Simulation summary

ordered In$_{0.5}$Ga$_{0.5}$N (P-4m2), +3% uniaxial deformation along [001] by GW (G0W0 from PBE) → theoretical band gap 0.78 eV [experiment: In0.5Ga0.5N (alloy, wurtzite, P63mc): band gap = 1.75 eV (film, 295 K, optical absorption)]
CaNi$_{3}$Cr$_{4}$O$_{12}$ (Im-3) by DFT-r2SCAN → net magnetization 0.70 μ_B/atom
ordered Si$_{0.5}$Sn$_{0.5}$ (Pm-3m) by DFT-PBE → average DOS within approximately ±0.2 eV of the Fermi level 0.558 states/eV per atom, average v$_{F}$ 13.55 10⁵ m/s, total energy with respect to the R-3m structure 253.1 meV per atom
PtAsF, freestanding sheet, +1.5% in-plane uniaxial strain perpendicular to the shortest lattice vector by DFT-HSE06 (remark: doubtful) → EA 4.07 eV
KAlF$_{4}$ (Cmmm) by SevenNet-0+D3(BJ) (machine-learned potential) → ΔH$_{f}$ -3.27 eV/atom
BaCaMgTeO$_{6}$ (F-43m), in the unit cell of BaSrMgTeO$_{6}$ by DFT-PBEsol (remark: doubtful) → hole effective mass (harmonic mean over directions) 1.132 mₑ
La$_{5}$ScO$_{9}$ (P3m1) by DFT-PBE → effective mass of electrons 1.86 mₑ
WSe$_{2}$, freestanding sheet by DFT-PBEsol → EA 3.47 eV
HfSiO$_{4}$ (P-4m2) by DFT-PBE → theoretical band gap 2.27 eV [experiment: HfSiO4 (amorphous): band gap = 6.0 eV]
TaWTi (P3m1) by PET-OMat-S (machine-learned potential) → lowest Γ-point phonon frequency excluding acoustic modes (imaginary reported as negative) 48.95 cm^-1
PbO (Fm-3m) by r2SCAN+rVV10 (remark: doubtful: it includes the strain energy of another functional's geometry) → ΔH$_{f}$ -1.16 eV/atom [experiment: PbO (phase not stated): formation enthalpy = -219 kJ/mol (298 K)]
Ge$_{2}$Sn (P3m1), under biaxial strain of -2.25% in the (0001) plane by DFT-PBE → lattice parameter a 4.169 Å, c-axis lattice parameter 21.47 Å, mass per unit volume 5.424 g cm⁻³, mean NN distance 2.576 Å, shortest Ge–neighbor distance in the first coordination shell 2.520 Å, longest Ge bond length in the first coordination shell 2.696 Å
ordered Ga$_{0.5}$Al$_{0.5}$Sb (Pmn2$_{1}$) by DFT-PBE → hole effective mass (harmonic mean over directions) 0.076 mₑ, arithmetic mean of the Voigt and Reuss shear moduli 29.24 GPa, Young's modulus (Voigt–Reuss–Hill average) 72.72 GPa, Poisson's ratio ν$_{H}$ in the Hill approximation 0.243, hardness (Vickers, empirical estimate) 4.416 GPa [experiment: Ga0.5Al0.5Sb (alloy, F-43m): Knoop hardness = 335 kgf/mm², or 3.29 GPa (polycrystal)]
Pr2Ni5B4 (C2/m) by DFT-PBE → ΔH$_{f}$ -0.46 eV/atom
Mo$_{2}$NbS$_{5}$Se, freestanding sheet by SCAN (remark: doubtful) → workfunction 5.86 eV
W$_{2}$MoReS$_{8}$ (Pm) by PBE+D3(BJ) → mass per unit volume 7.097 g cm⁻³, mean NN distance 2.404 Å, lattice parameter a 5.665 Å, unit-cell parameter b 3.176 Å, c-axis lattice parameter 11.86 Å, cell angle beta (conventional cell) 96.44 degrees
LaGdO$_{2}$S (P3m1), -1.5% uniaxial deformation along [11-20] by MACE-MPA-0 (machine-learned potential) → total energy per atom referenced to zero strain 1.653 meV per atom, uniaxial stress (tension positive) -1.900 GPa
In5GaSe6, sheet by DFT-r2SCAN → theoretical band gap 1.97 eV
WO$_{3}$ (Pbca) by DFT-PBEsol (remark: doubtful: it includes the strain energy of another functional's geometry) → ΔH$_{f}$ -2.20 eV/atom [experiment: WO3 (yellow, P21/c): formation enthalpy = -200.8 kcal/mol (298 K)]
Dy$_{11}$Ni$_{4}$In$_{9}$ (Cmmm) by DFT-PBE → volume per atom 23.7 Å³/atom
HfMoSe₄ (P2/m) by DFT (LDA) → average DOS within approximately ±0.2 eV of the Fermi level 0.597 states/eV per atom
ordered Ge$_{0.25}$Si$_{0.75}$O$_{2}$ (P321), ordered P321 structure with 50% unlike-atom pairs by DFT-PBEsol → volume per atom 16.3 Å³/atom
WZrS$_{4}$ (P-6m2), under biaxial strain of -1.5% in the (0001) plane by GFN1-xTB (tight binding) (remark: doubtful: it relaxed to a cell whose proportions differ from the given one's by over 8%) → average DOS within approximately ±0.2 eV of the Fermi level 0.176 states/eV per atom, total energy per atom referenced to zero strain 5.517 meV per atom, mean in-plane stress (negative in compression) -3.164 GPa
PbSiCSn (Pmm2), in the unit cell of GeSiCSn by DFT-PBE → average DOS within approximately ±0.2 eV of the Fermi level 0.271 states/eV per atom